cubic perovskite BaNbO3 [Pm-3m] by r2SCAN meta-GGA → resistivity at 300 K of a square wire 8 nm wide in r2SCAN, with any correction for spin-orbit coupling 20.6 μΩ cm, Drude lifetime of the electrons at 300 K in r2SCAN, with any correction for spin-orbit coupling 22.6 fs, phonon-limited resistivity at 77 K by Ziman's formula in r2SCAN, with any correction for spin-orbit coupling 0.51 μΩ cm, plasma energy in r2SCAN, with any correction for spin-orbit coupling 4.67 eV, rise of the phonon-limited resistivity with temperature at 300 K 0.504 % per K, ratio of the highest to the lowest resistivity by direction in r2SCAN, with any correction for spin-orbit coupling 1.00
Tl₂MoF₆ [P-3m1] by r²SCAN+U (remark: the magnetic order is undecided) → net magnetic moment 0.2 μB/atom
Al2CS [I-42d] by r²SCAN+rVV10 → shear modulus 74 GPa, Young's modulus 186 GPa
alpha-AgGaO2 [R-3m] by r²SCANh → theoretical least direct gap 3.23 eV, theoretical band gap with spin-orbit coupling 1.88 eV, density 7.32 g/cm³, energy above competing phases -57 meV/atom; vs experiment: band gap = 2.38 eV (α, delafossite); AgGaO2 (Pna21): band gap = 2.19 eV (powder)